rhombohedral Rb2KAu3Bi2 (R-3m) | DFT (PBEsol) (remark: without LO-TO splitting) | highest phonon wavenumber at q = 0 (without LO–TO splitting): 159 cm^-1
moganite (silicon(IV) oxide), -1.5% biaxial strain in the (100) plane | DFT (PBEsol) | E_strained − E_unstrained: 0.880 meV per atom | mean in-plane stress σ_∥ (positive = tensile): -0.753 GPa
Y2SnTe4 (C2/m) | MACE-MPA-0 (machine-learned potential) | Voigt–Reuss–Hill shear modulus: 15.64 GPa | Young's modulus E in the Hill approximation: 40.26 GPa | Poisson's ratio (Hill): 0.287 | longitudinal wave speed c_L in a polycrystal: 3.139 km s⁻¹ | polycrystalline transverse sound velocity: 1.717 km s⁻¹ | Debye temperature Θ_D from the average sound velocity: 172.5 K
monoclinic Ta3NbAsP3 (Cm) | HSE06 hybrid DFT | volume per atom: 16.0 Å³ per atom
CdInGaSe2Te2 (C2) | r²SCAN+D4 | volume per atom: 30.9 Å³ per atom
CuNb2S5O (P1), +4.5% uniaxial strain along [010] | PET-OMAD-S (machine-learned potential) | volume per atom: 20.7 Å³ per atom
thortveitite-type indium pyrosilicate, +2% uniaxial strain along [001] | HSE06 hybrid DFT (remark: without LO-TO splitting) | highest phonon wavenumber at q = 0 (without LO–TO splitting): 1148 cm^-1; vs experiment: unstrained In2Si2O7 (C2/m): highest zone-centre phonon = 1175 cm⁻¹ (infrared spectroscopy)
Fe3GaSi2 (P6/mmm) | HSE03 | net magnetic moment μ: 0.00 μB per atom
hexagonal ZrOsSn (P-62m) | HSE06 hybrid DFT | volume per atom: 19.1 Å³ per atom
monoclinic RbAgAlF6 (C2) | HSE06 hybrid DFT | formation energy per atom: -2.62 eV atom⁻¹
titanium(IV) oxide-II (Pbcn) | BLYP+U | mean electronic dielectric constant ε_∞: 6.518 | polarization-averaged long-wavelength refractive index: 2.553; vs experiment: TiO2 (anatase, I41/amd): refractive index = 2.55 (in air); TiO2 (rutile, P42/mnm): electronic permittivity = 7 (single crystal, direction not clearly stated)
monoclinic InAl2NSb2 (Cm) | PET-OMat-S (machine-learned potential) | bulk elastic modulus: 36 GPa
NiAu2Zn (I-4m2) | MACE-MPA-0 (machine-learned potential) (remark: without LO-TO splitting) | highest phonon wavenumber at q = 0 (without LO–TO splitting): 157 cm^-1
CsK2Sb (Fm-3m), -3% biaxial strain in the (001) plane, other dimensions held | HSE06 hybrid DFT | calculated band gap: 1.85 eV; vs experiment: CsK2Sb (cubic, Fm-3m): band gap = 1.0 eV (p-type photocathode)
Mg2BiPO6 (Cmcm) | r2SCAN meta-GGA | mean electronic dielectric constant ε_∞: 3.303 | polarization-averaged long-wavelength refractive index: 1.817
orthorhombic Cu2ZnGeS2Se2 (Fmm2) | DFT (PBEsol) | volume per atom: 19.7 Å³ per atom
1T-HfSe2 (P-3m1), +1.6% uniaxial strain along [1-100] | rev-vdW-DF2 (remark: without LO-TO splitting) | highest phonon wavenumber at q = 0 (without LO–TO splitting): 220 cm^-1
AlB2-type magnesium diboride (P6/mmm) | r2SCAN meta-GGA | crystal density: 2.662 g/cc | nearest-neighbor distance averaged over all atoms: 2.012 Å | a: 3.066 Å | c: 3.518 Å | average distance from Mg to its 12 nearest neighbors: 2.496 Å; vs experiment: density = 2.57 g/cm³, a = 3.086, c = 3.524 Å (hexagonal AlB2-type, ceramic, X-ray diffraction)
trigonal BaTa2Se6 (P-31m) | DFT-LDA | minimum optical phonon frequency ω_min at the Γ point (imaginary modes negative): -59.83 cm^-1
rhombohedral Y2ScAlO6 (R-3) | r²SCAN+rVV10 | direction-averaged hole mass m_h (harmonic mean): 0.980 m₀
GaAl3As4 (P3m1) | DFT (PBEsol) | minimum optical phonon frequency ω_min at the Γ point (imaginary modes negative): 51.39 cm^-1
CdHg2ZnTeS3 (Amm2) | Stillinger-Weber (force field) | minimum optical phonon frequency ω_min at the Γ point (imaginary modes negative): 60.19 cm^-1
trigonal GeSi10C (P3m1) | DFT-LDA | bulk elastic modulus: 101 GPa
orthorhombic MgRuSn (Pmmm) | r²SCAN+SOC | density of states within about 0.2 eV of the Fermi energy: 0.438 states/eV per atom